CeGa3 (#194) by r2SCAN meta-GGA => theoretical density 7.11 g/cm³, decomposition energy (negative if stable) 6 meV/atom, energy of cohesion 3.72 eV per atom, DOS at the Fermi level 0.85 per eV per atom
HfTa3N6 (P21/m), (30-1) surface by r2SCAN meta-GGA => adsorption energy of intact H2O (r²SCAN) -1.02 eV
GeSCl2 (#52) by an optimally tuned hybrid (PBE-based, with a spin-orbit correction) => offset of the lowest direct gap above the band gap, calculated with the optimally tuned hybrid 0.08 eV
HfTiPd6 (#194), sulfur interstitial (S_i) by r2SCAN meta-GGA => interstitial sulfur binding energy -1.73 eV, ΔV_rel(S_i) 22.1 Å^3, change in total cell magnetisation on addition of one sulfur atom 0.00 μ_B
CdZn2S3 (Cc) by a calculation of effective masses (r2SCAN on HSE06's structure, without spin-orbit coupling) => absolute CBM offset between spin channels 0.00 eV, splitting between the lowest and next conduction bands at the conduction band minimum 1.46 eV, minimum energy spacing between the highest and second-highest valence bands near the band edge 0.00 eV, hole effective mass in the lightest direction 0.76 m_0, largest principal effective mass of holes 1.02 m_0, energy separation between the VBM and the opposite-spin valence band edge 0.00 eV
silver indium tungsten oxide (#13) by DD-r2SCANH with spin-orbit coupling => theoretical band gap 4.00 eV; vs observed: AgInW2O8 (P2/c): band gap = 3.12 eV (nanostructure, UV-vis diffuse reflectance)
Sc6As5Se (#12) by r2SCAN+rVV10 => theoretical band gap 0.00 eV
Sc6Zr2O (C2/m) by r2SCAN meta-GGA => total magnetic moment per atom 0.00 Bohr magnetons per atom
TiRhSi (#62) by r2SCAN meta-GGA => mean atomic volume 14.3 Å³/atom
Ga3AlN4 (#6), (013) surface by r2SCAN meta-GGA => γ_surf 2.09 J m⁻²
BaW2O6 (#12) by HSE06 hybrid DFT => theoretical direct band gap 2.60 eV, theoretical density 7.35 g/cm³, decomposition energy (negative if stable) 56 meV/atom
Mg6CdZnO8 (P4/mmm) by r2SCAN meta-GGA => total magnetic moment per atom 0.00 Bohr magnetons per atom